[r²SCAN+rVV10] WY6O12 in R-3: computed minimum direct band gap = 3.52 eV
[r2SCAN] Co5Ba5O14(11-20) slab in P-3m1: surface energy = 0.9 J/m^2
[r2SCAN] CaTeO3 in P21: shear modulus = 20 GPa, elastic modulus (E) = 49 GPa
[HSE06] 3R-CrCuO2: Λ_50 at 300 K (phonon BTE, HSE06) = 220.7 nm, four-phonon scattering fraction for heat-carrying phonons at 300 K (BTE, HSE06) = 12.0 %
[r2SCAN] Cu4Sr3As4 in P-3m1: bulk modulus B = 67 GPa
[phonons at Γ and the response to a field (r²SCAN+rVV10)] CdAg2SiTe4 in I-4, temperature: 600, bands: hse06, carriers: electrons, doping: 19: AMSET input static dielectric constant ε_0 = 11.2, ħω_po = 18 meV
[r2SCAN] L21 Ni2MgSb: mass per unit volume = 7.67 g/cm^3, E_hull (compound itself excluded from the hull) = 130 meV per atom, cohesive energy = 3.58 eV per atom, density of states at the Fermi level = 0.39 per eV per atom
[r²SCAN+rVV10] BiY2O2 in I4/mmm: ΔR between polarizations at 633 nm = 64 points, average interband ε_2 from 800 to 2500 nm = 1.4, average C_abs/V of a small sphere in water (λ = 700–1350 nm) = 2.74 μm² per μm³, average C_abs/V of a small sphere in water (λ = 400–700 nm) = 27.5 μm² per μm³
[an optimally tuned hybrid (PBE-based)] TiBa3O5 in I4/mcm: tuned fraction of short-range exact exchange = 23.2 %, spread Ω of the Wannier function used in the optimal tuning = 1.83 Å²
[r²SCAN+rVV10] hexagonal GeSb4Te7 in P-3m1: average volume per atom = 32 Å³/atom
[Boltzmann equation in the hybrid HSE06, with O's mass set to 64] WTe3O12 in P-1, temperature: 300, grain: 20, mass of: O, mass: 64.0: average κ_L at 300 K (HSE06 BTE, one element's mass modified) = 14.16 W/(m K), largest principal value of the HSE06 BTE lattice thermal conductivity tensor at 300 K after mass substitution on one element = 16.74 W/(m K), smallest eigenvalue of κ_lat (HSE06, phonon BTE, T = 300 K, one element's mass altered) = 12.25 W/(m K), ratio of maximum to minimum directional lattice thermal conductivity at 300 K from the Boltzmann transport equation with HSE06 and a modified atomic mass for one element = 1.37, directionally averaged lattice thermal conductivity of the isotopically pure crystal at 300 K from the Boltzmann transport equation using HSE06, with an altered atomic mass for one element = 14.25 W/(m K), average fractional linewidth Γ/ω at T = 300 K from the HSE06 phonon BTE with a fictitious mass for one atomic species = 0.95 %
[r²SCANh] InGa3O6 in Cm: formation energy per atom = -2.0 eV per atom
[r²SCAN+D4] Li2ZrS3 in C2/m: formation energy per atom = -1.7 eV per atom
[r2SCAN] chalcopyrite AlAgS2 in I-42d: average volume per atom = 21 Å³/atom [experiment: volume = 20.80 Å³/atom (diffraction)]
[r²SCAN+rVV10] Tl2Hg3Te4 in C2/c: average volume per atom = 32 Å³/atom [experiment: volume = 31.42 Å³/atom (293 K, diffraction)]
[r²SCAN+rVV10] Hf4BaN6 in Cmcm: mass per unit volume = 10.51 g/cm^3, E_hull (compound itself excluded from the hull) = 9 meV per atom, cohesive energy = 7.08 eV per atom